{"compound": "Ga2O3", "space_group": "Pbcn", "method": "MACE-MPA-0 (machine-learned potential)", "volume per atom [Å^3/atom]": 9.7, "measured": "Ga2O3 (C2/m): volume = 10.44 Å³/atom (273 K, diffraction)"}
{"compound": "Pd-Sn compound Pd₈Sn", "space_group": "I4/mmm, #139", "method": "SevenNet-l3i5 (machine-learned potential)", "volume per atom [Å^3/atom]": 16.0}
{"compound": "Ir-Au compound IrAu₈", "space_group": "I4/mmm, #139", "method": "r²SCAN", "volume per atom [Å^3/atom]": 17.1}
{"compound": "Ag₂HfP₂ (silver hafnium phosphide)", "space_group": "C2/m, #12", "method": "PBEsol", "volume per atom [Å^3/atom]": 17.6}
{"compound": "Ca4CdAg3", "space_group": "Im-3m", "method": "PET-OMat-S (machine-learned potential)", "volume per atom [Å^3/atom]": 26.6}
{"compound": "Al-Co-Ni compound Al₁₂Co₂Ni", "space_group": "C2/m, #12", "method": "PET-OMat-S (machine-learned potential)", "volume per atom [Å^3/atom]": 15.1}
{"compound": "KLi₂Au₃P₂ (potassium lithium gold phosphide)", "space_group": "R-3m, #166", "method": "r²SCAN", "volume per atom [Å^3/atom]": 21.6}
{"compound": "W-Rh compound WRh₈", "space_group": "I4/mmm, #139", "method": "r²SCAN", "volume per atom [Å^3/atom]": 13.9}
{"compound": "PbHgSeS", "space_group": "Pm, #6", "method": "r²SCAN", "volume per atom [Å^3/atom]": 28.5}
{"compound": "Ag-Cu-In compound Ag₃CuIn₃", "space_group": "P6₃/mmc, #194", "method": "r²SCAN", "volume per atom [Å^3/atom]": 19.7}
{"compound": "Ca-Nb-Ru compound CaNb₂Ru₃", "space_group": "P4/mmm, #123", "method": "HSE06", "volume per atom [Å^3/atom]": 17.1}
{"compound": "ordered Ag₂Al₀.₅Ga₀.₅", "space_group": "P321, #150", "method": "PBEsol", "volume per atom [Å^3/atom]": 16.2}
{"compound": "ScHf₂NiCu₂Al₃", "space_group": "Amm2, #38", "method": "MACE-MPA-0 (machine-learned potential)", "volume per atom [Å^3/atom]": 16.3}
{"compound": "Hf₃Ni₂Si₃Ge", "space_group": "Cm, #8", "method": "PBEsol", "volume per atom [Å^3/atom]": 14.9}
{"compound": "Hf₃Pt₂Se₁₀ (hafnium platinum selenide)", "space_group": "C2/m, #12", "method": "HSE06+D3", "volume per atom [Å^3/atom]": 24.4}
{"compound": "Ba₂Sr₂PbTe₅ (barium strontium lead telluride)", "space_group": "Amm2, #38", "method": "PBEsol", "volume per atom [Å^3/atom]": 38.1}
{"compound": "Ca-Pt-In compound CaPt₂In", "space_group": "P6₃/mmc, #194", "method": "r²SCAN+SOC", "volume per atom [Å^3/atom]": 20.3}
{"compound": "AsSCl", "space_group": "P3m1, #156", "method": "r²SCAN+D3(BJ)", "volume per atom [Å^3/atom]": 22.3}
{"compound": "Mg-Pd-Ag-Au compound Mg₂Pd₅Ag₃Au₂", "space_group": "Cm, #8", "method": "PBEsol", "volume per atom [Å^3/atom]": 15.7}
{"compound": "ZnGa2PoTe3", "space_group": "Cm", "method": "r²SCAN", "volume per atom [Å^3/atom]": 31.3}
{"compound": "ordered TaAs₀.₅P₀.₅", "space_group": "Cm, #8", "method": "PET-MAD-S 1.6 (machine-learned potential)", "volume per atom [Å^3/atom]": 16.5}
{"compound": "PtCu5Ni", "space_group": "P1", "method": "EAM (force field)", "volume per atom [Å^3/atom]": 11.6}
{"compound": "orthorhombic Ag₃Sn", "method": "PET-OMat-S (machine-learned potential)", "volume per atom [Å^3/atom]": 19.5, "measured": "volume = 18.49 Å³/atom (diffraction)"}
{"compound": "hexagonal ScRuSi", "method": "r²SCAN", "volume per atom [Å^3/atom]": 15.4}
{"compound": "Rb₃Mn₂Br₇ (rubidium manganese bromide)", "space_group": "I4/mmm, #139", "method": "r²SCAN+rVV10", "remark": "not the ground state", "volume per atom [Å^3/atom]": 32.0}
{"compound": "Cs₂GeBrCl₄I", "space_group": "I4mm, #107", "method": "r²SCAN", "volume per atom [Å^3/atom]": 33.7}
{"compound": "LaRh2Si2", "space_group": "Fmmm", "method": "PBEsol", "volume per atom [Å^3/atom]": 17.1}
{"compound": "BaSrInGaO₅", "space_group": "Cm, #8", "method": "PBEsol", "volume per atom [Å^3/atom]": 15.1}
{"compound": "Ge2SnSi2C3", "space_group": "P1", "method": "PBEsol", "volume per atom [Å^3/atom]": 14.4}
{"compound": "Zr3PtRhPdAlIn2", "space_group": "Pm", "method": "HSE06", "volume per atom [Å^3/atom]": 18.6}
{"compound": "Mg-Hf-Ir compound MgHfIr₂", "space_group": "P4/mmm, #123", "method": "PET-MAD-S 1.6 (machine-learned potential)", "volume per atom [Å^3/atom]": 16.2}
{"compound": "Zn₆SnO₈ (zinc tin oxide)", "space_group": "Fm-3m, #225", "method": "SevenNet-l3i5 (machine-learned potential)", "volume per atom [Å^3/atom]": 11.2}